LaY$_{3}$Lu$_{2}$N$_{6}$ (lanthanum yttrium lutetium nitride) (space group C2) by HSE06 → calculated band gap 1.05 eV
CsRb3Pd2H8 (space group P-4) by HSE06 → calculated band gap 4.29 eV
PoBiBr (space group P3m1) by MS0 → calculated band gap 0.73 eV
Cd$_{2}$AgCu$_{3}$Ge$_{2}$S$_{2}$Te$_{6}$ (space group P1) by TASK → calculated band gap 0.57 eV
Sr2Pd2Au2As2BiSb (space group Imma) by v2-sregTM → calculated band gap 0.00 eV
LaSnSe (lanthanum tin selenide) (space group P4/nmm) by r²SCAN+SOC → calculated band gap 0.00 eV
YZn$_{2}$Ge$_{2}$ (yttrium zinc germanide) (space group Cmcm), (0 0 1) surface plane, 6.0 Å slab by r2SCAN → calculated band gap 0.00 eV
CuSbSe (space group Pmn21), (100) surface, 5.7 Å film by r2SCAN → calculated band gap 0.00 eV
NiAu$_{6}$Cu$_{5}$ intermetallic (space group Immm), (0 0 1) surface plane, 6.0 Å slab by PBEsol → calculated band gap 0.00 eV
Ca$_{2}$MgCoRh intermetallic (space group C2/c) by HISS → calculated band gap 0.00 eV
RhZn$_{2}$Ga intermetallic (space group P6$_{3}$/mmc), (11$\bar{2}$0) surface plane, 10.4 Å slab by HSE06 → calculated band gap 0.00 eV
Sc$_{3}$GeTe$_{2}$ (space group C2/c) by HSE06 → calculated band gap 0.00 eV
Ba$_{2}$CoN$_{2}$ (barium cobalt nitride) (space group C2/m) by PBEsol+DMFT → calculated band gap 0.00 eV
AgAlO2 (space group P63/mmc), (10-10) surface, 12.5 Å film by SG4 → calculated band gap 1.17 eV [experimental value: bulk AgAlO2 (Pna21): band gap 2.95 eV (powder)]
Y$_{2}$Al$_{3}$Si$_{2}$ (yttrium aluminum silicide) (space group C2/m), (1 0 0) surface plane, 14.9 Å slab by HISS → calculated band gap 0.00 eV
Rh$_{2}$CuAl intermetallic (space group Fm$\bar{3}$m), (1 1 0) surface plane, 10.4 Å slab by rev-vdW-DF2 → calculated band gap 0.00 eV
FeGeOS (space group P212121), (010) surface, 3.6 Å film by PBEsol (remark: doubtful: the gap is so narrow that the bands may be crossed or inverted) → calculated band gap 0.11 eV
HgTl$_{4}$S$_{2}$ (mercury thallium sulfide) (space group P$\bar{1}$), (1 0 0) surface plane, 15.5 Å slab by PBEsol → calculated band gap 1.01 eV
Tl$_{2}$HfSe$_{3}$ (thallium hafnium selenide) (space group P2$_{1}$/m), (0 1 0) surface plane, 7.9 Å slab by HISS → calculated band gap 2.85 eV
In5N2PAs2 (space group R3m), (11-20) surface, 3.9 Å film by r²SCAN+SOC → calculated band gap 1.65 eV
InGa$_{3}$Al$_{8}$As$_{12}$ (indium gallium aluminum arsenide) (space group Cm) by SCAN → calculated band gap 1.72 eV
CsPbAs (cesium lead arsenide) (space group R3m), (0 1 0) surface plane, 6.5 Å slab by SG4 → calculated band gap 0.65 eV
Ag$_{4}$Ca$_{4}$Te$_{4}$ICl$_{3}$ (space group Cm) by r²SCAN+D3(BJ) → calculated band gap 2.19 eV
La$_{3}$AuAg$_{3}$ intermetallic (space group Imm2), (1 0 0) surface plane, 5.6 Å slab by r2SCAN → calculated band gap 0.00 eV